## Ag2 Ba2 Sn1, film with its surfaces parallel to the (010) planes, around 13 Å in thickness, indices relative to the ordered structure's axes
DFT-HSE06 results
calculated energy band gap: 0.00 eV

## In3 Pd1 Sc4, film with its surfaces parallel to the (110) planes, about 9 Å thick, orientation given in the ordered crystal's axes, with thallium in place of the outermost indium
DFT-HSE06 results
calculated energy band gap: 0.00 eV

## Mo5 S7 Se1 Te2 (No. 8), two-dimensional crystal, 1L
HSE06+D3(BJ) results
calculated energy band gap: 1.93 eV

## Ge4 Si1 (No. 141), (101)-oriented surface, d_slab = 11.8 Å, hydrogen termination
DFT-PBEsol results
calculated energy band gap: 0.75 eV
measured: bulk Ge0.8Si0.2 (diamond, random alloy, Fd-3m): band gap = 0.85 eV (300 K)

## Sr3CoC3N3 (P63/m)
GW (G0W0 from PBEsol) results
calculated energy band gap: 2.07 eV

## Mo2 S3 Se1 (No. 6), two-dimensional crystal, 1L
HSE06+D3 results
calculated energy band gap: 2.23 eV
measured: Mo2 S3 Se1 (alloy, P63/mmc): optical gap = 1.79 eV (1 layer, photoluminescence)

## Cs1 Rb1 Sb1 Tl1 (No. 44), (010)-oriented surface, 12.4 Å thick
HSEsol results
calculated energy band gap: 0.55 eV

## BaZnO2 (Pna21), (100) surface, 6.3 Å film
DFT-HSE06 results
calculated energy band gap: 3.15 eV

## Ba1 O2 Tl2 (No. 166)
HSE06+D3(BJ) results
calculated energy band gap: 2.38 eV

## Hf5 Te4 (No. 87)
DFT-PBEsol results
calculated energy band gap: 0.00 eV

## Ca1 Sr8 (No. 139), (001)-oriented surface, 8.8 Å thick
DFT-HSE06 results
calculated energy band gap: 0.00 eV

## BaAgSi (P63/mmc), (11-20) surface, 8.7 Å film
DFT-HSE06 results
calculated energy band gap: 0.00 eV

## Fe1 P1 Se1 (No. 14)
DFT (LDA) results
calculated energy band gap: 0.15 eV

## Mg2Cd3SSe4 (R3m), (11-20) surface, 8.4 Å film
DFT-HSE06 results
calculated energy band gap: 2.76 eV

## ZrIr2 (I41/amd), (001) surface, 18.5 Å film
MGGAC results
calculated energy band gap: 0.00 eV
measured: bulk ZrIr2 (Laves, Fd-3m): band gap = 0 eV (a metal, no gap)

## Ca1 P2 Pd4 (No. 136), (001)-oriented surface, 7.4 Å thick
DFT-HSE06 results
calculated energy band gap: 0.00 eV

## Pd2 Pt8 Rh1 (No. 12), (100)-oriented surface, 13.6 Å thick
HSE12s results
calculated energy band gap: 0.00 eV

## I5 In4 Rb1 (No. 87)
HISS results
calculated energy band gap: 2.52 eV

## BaAuPb6 (P4/mmm)
BEEF-vdW results
calculated energy band gap: 0.00 eV

## As1 Ga6 P5 (No. 157), (10-10)-oriented surface, 17.4 Å thick
SOGGA results
calculated energy band gap: 1.22 eV

## Cd1 Hg3 Te4 (No. 160), (11-20)-oriented surface, 11.5 Å thick
DFT-PBEsol results
calculated energy band gap: 0.55 eV

## BaSr2In3 (P4/mmm), (101) surface, 7.7 Å film
DFT (LDA) results
calculated energy band gap: 0.00 eV

## Al3 Ni1 Ti2, film with its surfaces parallel to the (10-10) planes, about 9 Å thick, orientation given in the ordered crystal's axes, with platinum in place of the outermost aluminum
DFT-HSE06 results
calculated energy band gap: 0.00 eV

## Pb1 S1 Se2 Sn2 (No. 139), (110)-oriented surface, 5.9 Å thick
DFT-HSE06 results
calculated energy band gap: 1.35 eV